Formula & Symmetry & Functional & Mean atomic volume [Å^3/atom] & experiment \\
\hline
TaZrCN & Pmm2 & PBEsol & 11 & - \\
MnInAl2 & I4/mmm & PBEsol & 16 & - \\
A15 V$_{3}$Au & - & MACE-MPA-0 (machine-learned potential) & 15 & V3Au (Pm-3m): volume = 15.57 Å³/atom (diffraction) \\
NbVMoO$_{8}$ & Cm & MACE-MPA-0 (machine-learned potential) & 14 & - \\